Simulation summary

BiIrO$_4$ (C2/c) / r²SCAN / maximum local moment m$_{max}$: 0.53 μ_B / magnetization: 0.00 T / magnitude of the spin polarization at the Fermi level: 0.00 % / E(lowest non-FM order) − E(FM): -10 meV per magnetic atom
NbRh$_6$Be$_5$ (Immm), compare: mixture / LDA / V$_{LDA}$: 11.19 Å³/atom / LDA-calculated formation enthalpy ΔH$_f$ at 0 K: -0.612 eV per atom
Cs2PBr5 (I4mm), (101) surface / r²SCAN / E$_{surf}$: 0.1 J/m2
NiIr2Se4 (C2/m) / r²SCAN / incompressibility: 85 GPa
ilmenite-type MnGeO$_3$ / HSE06 / theoretical lowest direct bandgap: 3.74 eV / calculated density: 5.60 g/cc / energy above the convex hull of competing phases: 9 meV atom⁻¹; vs measured: MnGeO3 (orthopyroxene, Pbca): density = 4.777 g/cm³ (calculated from lattice constants, X-ray diffraction)
TiVW2 (Fm-3m), (210) surface / r²SCAN / work function φ: 4.1 eV
CaZn$_2$Sb$_2$ (P$\bar{3}$m1) / HSEsol / formation energy from the elements: -0.6 eV per atom
Ta$_2$BC (Cmcm) / r²SCAN / shear elastic modulus: 180 GPa / elastic modulus (E): 449 GPa
Nb$_4$CoSi (112) (P4/mcc), no spin / r²SCAN / work function φ: 4.1 eV
NbCoB$_2$ (Pnma) / r²SCAN / shear elastic modulus: 184 GPa / elastic modulus (E): 452 GPa
NaTcO$_4$ (P2$_1$/c) / r2SCAN+rVV10 / formation energy from the elements: -1.8 eV per atom
Th3N4 (R-3m) / r2SCANh / theoretical lowest direct bandgap: 2.83 eV / calculated density: 10.53 g/cc / energy above the convex hull of competing phases: -278 meV atom⁻¹; vs measured: density = 10.5 g/cm³ (α)
TcNi (I41/amd) / r²SCAN / magnetization M: 0.0 μB/atom
Rb$_2$NiO$_2$ (001) (I4/mmm) / r2SCAN+U / E$_{surf}$: 0.2 J/m2
AgZn2AlTe4 (I-4) / r²SCAN / V/N: 30 Å³/atom
CePd2GaSi (P4/nmm), (100) surface / r²SCAN / work function φ: 3.9 eV
FeSi-type RuSi / HSE06 / theoretical lowest direct bandgap: 0.83 eV / theoretical band gap in the presence of spin-orbit coupling: 0.65 eV; vs measured: band gap = 0.26 eV (electrical transport)
Li$_2$AuBi (F$\bar{4}$3m) / r2SCAN+rVV10 / incompressibility: 56 GPa
AgAlGeTe4 (I-4) / r2SCAN+rVV10 / formation energy from the elements: -0.3 eV per atom
VMo$_2$O$_6$ (P4$_2$/mnm) / r2SCAN+U / formation energy from the elements: -2.2 eV per atom
BaRh$_3$Sn$_2$ (10$\bar{1}$0) (P6/mmm) / r²SCAN / work function φ: 2.7 eV
Y$_3$Rh$_2$Cu (P$\bar{3}$m1) / the RPA on formation and cohesion (on r2SCAN's orbitals) / cohesive energy in the random-phase approximation: 5.25 eV per atom / formation energy E$_f$ at the RPA level: -0.69 eV per atom
CaTeO$_3$ (P2$_1$) / HSE06 / theoretical lowest direct bandgap: 4.42 eV
erniggliite (Tl$_2$SnAs$_2$S$_6$) / r2SCAN+rVV10 / shear elastic modulus: 19 GPa / elastic modulus (E): 48 GPa